Simulation summary

Bi2ThO4Cl2 (space group I4/mmm) by HSE06 => volume 17.9 Å³/atom
tetragonal LaOBr (lanthanum oxybromide) (space group P4/nmm, no. 129) by r2SCAN => calculated least direct gap 4.29 eV [observed: band gap 5.35 eV (powder, diffuse reflectance)]
tetragonal Be$_4$Te$_3$S (space group I$\bar{4}$2m, no. 121) by r²SCAN+rVV10 => formation energy -0.60 eV/atom
rhombohedral Cd$_2$Sc$_3$SbS$_8$ (space group R$\bar{3}$m, no. 166), start: r²SCAN, carriers: holes by G₀W₀@r²SCAN => hole mass by G0W0, in the lightest direction 0.26 mₑ, hole mass by G0W0, in the heaviest direction 2.75 mₑ, assured density-of-states mass of the holes by G0W0 2.61 mₑ, complexity factor of the holes by G0W0 9.2, assured complexity factor of the holes by G0W0 8.4